Mg4VO5 in P-3m1 by r2SCAN meta-GGA => largest atomic moment 2.09 μB, magnetisation 0.00 T, lead of parallel spins over the best other order -407 meV per magnetic atom
Gd3O4 in P-31m by r2SCAN meta-GGA => largest atomic moment 6.85 μB, magnetisation 0.00 T, lead of parallel spins over the best other order -13 meV per magnetic atom
Pb2ScOsO6 in #12 by HSE06 hybrid DFT => largest atomic moment 1.37 μB, magnetisation 0.00 T, lead of parallel spins over the best other order -57 meV per magnetic atom
Cs2BaMn4P4 in #139 by r2SCAN+rVV10 => largest atomic moment 3.76 μB, magnetisation 0.00 T, lead of parallel spins over the best other order -489 meV per magnetic atom
LiMnP in #55 by r2SCAN meta-GGA => largest atomic moment 3.98 μB, magnetisation 0.00 T, lead of parallel spins over the best other order -379 meV per magnetic atom
Mg2NiRh5B2 in #127 by r2SCAN meta-GGA => largest atomic moment 1.01 μB, magnetisation 0.14 T, size of the spin polarisation at Fermi level 9 %, lead of parallel spins over the best other order 14 meV per magnetic atom
NiTi2NbN5 in #4 by r2SCAN meta-GGA => largest atomic moment 1.41 μB, magnetisation 0.00 T, lead of parallel spins over the best other order -36 meV per magnetic atom
TiMn7Co16Si8 in #225 by r2SCAN meta-GGA => largest atomic moment 3.15 μB, magnetisation 1.23 T, size of the spin polarisation at Fermi level 100 %, lead of parallel spins over the best other order 51 meV per magnetic atom
TlMg2OsO6 in #2 by HSE06 hybrid DFT => largest atomic moment 1.43 μB, magnetisation 0.00 T, lead of parallel spins over the best other order -49.3 meV per magnetic atom
NaFeOF2 in #194 by r2SCAN+U => largest atomic moment 3.88 μB, magnetisation 0.00 T, lead of parallel spins over the best other order -191.8 meV per magnetic atom
Mn2WO7 in #15 by r2SCAN+U+rVV10 (remark: the magnetic order is undecided) => largest atomic moment 2.59 μB, magnetisation 0.00 T, lead of parallel spins over the best other order -4 meV per magnetic atom
GdAlO2 in P-3 by r2SCAN meta-GGA (remark: the magnetic order is undecided) => largest atomic moment 7.27 μB, magnetisation 0.60 T, size of the spin polarisation at Fermi level 32 %, lead of parallel spins over the best other order -2 meV per magnetic atom
BiRuTaO7 in #4 by r2SCAN+rVV10 => largest atomic moment 1.38 μB, magnetisation 0.00 T, lead of parallel spins over the best other order -70 meV per magnetic atom
Mo3PN4 in #160 by r2SCAN+rVV10 => largest atomic moment 0.09 μB, magnetisation 0.01 T, size of the spin polarisation at Fermi level 24 %, lead of parallel spins over the best other order 6 meV per magnetic atom
Li2Mn2GeO5 in #62 by r2SCAN meta-GGA => largest atomic moment 3.94 μB, magnetisation 0.00 T, lead of parallel spins over the best other order -119 meV per magnetic atom
CoFeSe3 in #29 by r2SCAN+rVV10 (remark: the magnetic order is undecided) => largest atomic moment 3.10 μB, magnetisation 0.12 T
BaMn2N2 in #139 by r2SCAN meta-GGA => largest atomic moment 3.28 μB, magnetisation 0.00 T, lead of parallel spins over the best other order -669.8 meV per magnetic atom
Ni2FeF7 in #2 by r2SCAN+U => largest atomic moment 4.07 μB, magnetisation 0.08 T, lead of parallel spins over the best other order -54 meV per magnetic atom
Co3Sn3As4 in #15 by r2SCAN+rVV10 => largest atomic moment 0.56 μB, magnetisation 0.06 T, size of the spin polarisation at Fermi level 25 %, lead of parallel spins over the best other order 8 meV per magnetic atom
nickel tellurite in #148 by r2SCAN+rVV10 => largest atomic moment 1.62 μB, magnetisation 0.00 T, lead of parallel spins over the best other order -18 meV per magnetic atom; vs experimental value: NiTeO3 (Pnma): ordered moment = 1.88 μB (for Ni, along b, 2.5 K, neutron powder diffraction)
BiMoO4 in Pnna by r2SCAN+rVV10 (remark: the magnetic order is undecided) => largest atomic moment 0.47 μB, magnetisation 0.13 T, size of the spin polarisation at Fermi level 75 %, lead of parallel spins over the best other order 2 meV per magnetic atom
CaLa3Mg5 in #129 by r2SCAN meta-GGA (remark: the magnetic order is undecided) => largest atomic moment 0.14 μB, magnetisation 0.01 T, size of the spin polarisation at Fermi level 2 %
KCaLaGd2Y2O5Cl6 in Cm by r2SCAN meta-GGA => largest atomic moment 6.87 μB, magnetisation 0.00 T, lead of parallel spins over the best other order -33 meV per magnetic atom
Y12Fe5Pb in Immm by DFT-LDA (remark: the magnetic order is undecided) => largest atomic moment 0.47 μB, magnetisation 0.03 T, size of the spin polarisation at Fermi level 16 %, lead of parallel spins over the best other order 2 meV per magnetic atom